In2ZrF6 (space group C2/m), +1% uniaxial strain along [100] | r2SCAN (remark: doubtful: the cell may not be fully relaxed) | total (electronic + ionic) dielectric constant: 23
monoclinic Mg4O8SnZr (space group P2/m) | r2SCAN | highest Γ-point phonon frequency of the simulation cell: 719.6 1/cm | E_mix (ref. Mg2ZrO4 and Mg2SnO4, both Pbam): 0.638 meV/atom
trigonal Al2O6SnZn (space group P-3m1) | HSE06+D3(BJ) | effective mass of electrons: 0.46 m_0
tetragonal Au3Ca2Sr (space group P4/mmm) | r2SCAN | calculated band-gap energy: 0.0 eV
rhombohedral Pb5SSeTe3 (space group R3m) | PET-MAD-S 1.6 (machine-learned potential) | mean atomic volume: 32 Å3/atom
orthorhombic ordered HgSe0.25Te0.75 (space group Pmm2) | PBEsol | enthalpy of formation: -0.2 eV/atom
Y5P (space group C2/m) | PBEsol | lattice parameter a: 6.392 angstrom | unit-cell parameter b: 3.687 angstrom | c-axis lattice parameter: 15.06 angstrom | ρ: 4.494 g/cc | ⟨dNN⟩: 3.105 angstrom | mean interatomic distance between phosphorus and its 6 nearest neighbouring atoms: 2.691 angstrom
tetragonal Mo2V5 (space group I4/mmm), under 10 GPa | HSE06 | calculated band-gap energy: 0.0 eV
orthorhombic O4Sc2Sr (space group Ama2), under biaxial strain of +0.5% in the (010) plane | r2SCAN (remark: without LO-TO splitting) | maximum zone-center phonon frequency (no LO-TO splitting): 733 1/cm
hexagonal AuCuGa2O4 (space group P-6m2), under 4 GPa | PET-OMAD-S (machine-learned potential) (remark: without LO-TO splitting) | maximum zone-center phonon frequency (no LO-TO splitting): 741 1/cm
Fr2Cs3RbH6 (space group Cm) | PBEsol | total (electronic + ionic) dielectric constant: 10
rhombohedral CdS7Zn6 (space group R3m), [11-20], [0001] shear strain component = +3.6% | PET-OMat-S (machine-learned potential) | energy relative to the unstrained structure: 2.286 meV/atom | shear stress τ: 0.967 GPa
orthorhombic Ba3GeO (space group Imma) | HSE06 | calculated min. direct gap: 0.314 eV; vs measured: Ba3GeO (Pnma): optical gap 0.58 eV (at an unstated temperature, by diffuse reflectance, on a polycrystal)
Li2BeSiSe4 (space group I-4) | PBEsol | enthalpy of formation: -0.9 eV/atom
hexagonal AlAsHNa (space group P63mc) | WC (remark: without LO-TO splitting) | maximum zone-center phonon frequency (no LO-TO splitting): 1616 1/cm
monoclinic AuC4Cs2N4Rb (space group Cc) | HISS+SOC | E_mix (ref. Cs3AuC4N4 and Rb3AuC4N4, both R3c): 1.943 meV/atom
tetragonal Bi2BrSe4Tm (space group P4/mmm) | PBEsol | enthalpy of formation: -0.7 eV/atom
monoclinic HfO2 (space group P21/c) | vdW-DF3-opt2 | calculated band-gap energy: 4.0 eV; vs measured: band gap 5.8 eV (monoclinic)
tetragonal O6PbSnTi2 (space group I4mm) | LDA (remark: doubtful: it includes the strain energy of another functional's geometry) | enthalpy of formation: -2.7 eV/atom
monoclinic Ca2O5W (space group C2/c) | r2SCAN | enthalpy of formation: -2.9 eV/atom
tetragonal Hf2NiRh (space group P4/mmm) | optB86b-vdW (remark: doubtful) | Fermi velocity averaged over the Fermi surface: 4.017 10⁵ m/s
La4InAgS8 (space group F-43m) | r2SCAN | effective mass of electrons: 0.30 m_0
trigonal O6Pt2Ti (space group P-31m) | PBEsol | compression modulus: 230 GPa
tetragonal BHg2LiSe4 (space group I-4), under biaxial strain of +1.5% in the (001) plane | r2SCAN | frequency of the lowest Γ-point optical mode (negative values denote imaginary frequencies): 27.82 1/cm